DFT results

r2SCAN meta-GGA run on cubic CsMgF₃ (Pm3̄m) finished: average volume per atom = 15 Å³/atom
r2SCAN meta-GGA run on Ca3Ag2Cl8 (R-3m) finished: average volume per atom = 27 Å³/atom
r2SCAN+rVV10 run on trigonal ordered Mg₀.₂Hg₀.₈O (P3m1) finished: average volume per atom = 16 Å³/atom
r2SCAN meta-GGA run on tetragonal SrLa₄Pt₄ (I4/m) finished: average volume per atom = 31 Å³/atom
r2SCAN+rVV10 run on tetragonal K₂AuI (I4₁/amd) finished: average volume per atom = 40 Å³/atom
HSE06 hybrid DFT run on monoclinic Ti₉SnO₂₀ (C2/m) finished: average volume per atom = 10 Å³/atom
r2SCAN meta-GGA run on TiNbC2 (P4/mmm) finished: average volume per atom = 11 Å³/atom
r2SCAN+rVV10 run on orthorhombic ZrTiAs (Pnma), NSP calculation finished: average volume per atom = 18 Å³/atom
r2SCAN meta-GGA run on CuTa2Te4 (C2/m) finished: average volume per atom = 24 Å³/atom
r2SCAN+rVV10 run on Ruddlesden-Popper Ba₃Zr₂S₇ (I4/mmm) finished: average volume per atom = 27 Å³/atom; vs experiment: volume 26.55 Å³/atom (295 K, diffraction)
r2SCAN meta-GGA run on cubic Nb₆RuZn (Pm3̄) finished: average volume per atom = 17 Å³/atom
r2SCAN meta-GGA run on orthorhombic CoPt₅ (Cmmm) finished: average volume per atom = 15 Å³/atom
r2SCAN+rVV10 run on tetragonal Tl₂ZnSnTe₄ (I4̄2m) finished: average volume per atom = 32 Å³/atom
HSE06+D3 run on Sn5S6 (C2/m) finished: average volume per atom = 23 Å³/atom
r2SCAN meta-GGA run on CeMg2Si2-type BaPd₂As₂ finished: average volume per atom = 22 Å³/atom
r2SCAN+rVV10 run on MgZrO3 (R3c) finished: average volume per atom = 11 Å³/atom
r2SCAN meta-GGA run on trigonal Mn₂Fe₃Al₄ (P3̄m1) finished: average volume per atom = 13 Å³/atom
r2SCANh run on tetragonal TlSr₂₀Au₇O₃₂ (I4̄2m) finished: average volume per atom = 15 Å³/atom
r2SCAN meta-GGA run on hexagonal CaAgP (P6₃/mmc) finished: average volume per atom = 21 Å³/atom; vs experiment: CaAgP (P-62m): volume 19.93 Å³/atom (diffraction)
r2SCAN meta-GGA run on Hf24Ge15Bi (Imm2) finished: average volume per atom = 19 Å³/atom
r2SCAN meta-GGA run on hexagonal Sc₂Co₁₂P₇ (P6̄) finished: average volume per atom = 11 Å³/atom
r2SCAN meta-GGA run on NiCu6 (R-3m) finished: average volume per atom = 11 Å³/atom
r2SCAN+rVV10 run on rhombohedral Ba₄Nb₂WO₁₂ (R3m) finished: average volume per atom = 14 Å³/atom
r2SCAN meta-GGA run on monoclinic Sr₂P₂S₆ (P2₁/c) finished: average volume per atom = 24 Å³/atom